Computed values

LDA predicts that the (010) surface plane of Ti-W-Al compound TiWAl4 (Amm2) (d_slab = 9.6 Å) has a density of states within about 0.2 eV of the Fermi level of 0.678 states/eV per atom. GGA-PBE gives a neutral Se vacancy (5-fold site) in Ni6MnSe8 (Fm-3m) (30-atom cell) a density of states within about 0.4 eV of the Fermi level of 0.763 states/eV per atom, a spin polarisation near the Fermi level of 5.65 % and a largest spin moment on one atom of 2.829 μB. GGA-PBE gives the (001) surface of VF2 (P42/mnm) (4.9 Å film) a surface energy of 1.0 J/m2. HSE06@PBE predicts that a 2D form of 1T-SnSSe (5-layer) has a theoretical band gap of 0.9 eV. As measured, SnSSe (alloy, P-3m1) has a band gap of 1.59 eV (nanostructure, diffuse reflectance). PBE+D3(BJ) predicts that MoW3Se4Te4 (Cm) has a formation energy of -0.3 eV/atom. GGA-PBEsol predicts that a neutral interstitial hydrogen atom in ordered Mg0.5Zn0.5O (R-3m) (28-atom cell, chemical potentials of the pure elements) has a formation energy of 2.7 eV. PET-OMAD-S (machine-learned potential) predicts that the (11-20) surface plane of Sn2SbBr (P-6m2) (d_slab = 4.3 Å) has a surface energy of 0.3 J/m2. GGA-PBEsol gives the (11-20) surface plane of zinc indium aluminum oxide ZnInAlO4 (R3m) (d_slab = 8.2 Å) an electron affinity of 4.4 eV. LDA predicts that the (11-20) surface of HfNbCN (R3m) (9.4 Å film) has a mean distance to the nearest neighbour of 2.128 Å, a distance between the film's outermost nuclei of 7.885 Å and a shortest distance between two atoms of 2.076 Å. SevenNet-l3i5 (machine-learned potential) predicts that a neutral O vacancy (4-fold site) in M'-YTaO4 (P2/c) (24-atom cell, from the pure elements) has a formation energy of 6.3 eV. r²SCAN predicts that the (100) surface plane of GePb2 (I-4m2) (d_slab = 9.3 Å) (remark: doubtful) has a density of states within about 0.2 eV of the Fermi level of 0.430 states/eV per atom. r²SCAN predicts that the (110) surface of Sr2SeS (P4/mmm) (12.4 Å film) has an electron affinity of 1.9 eV.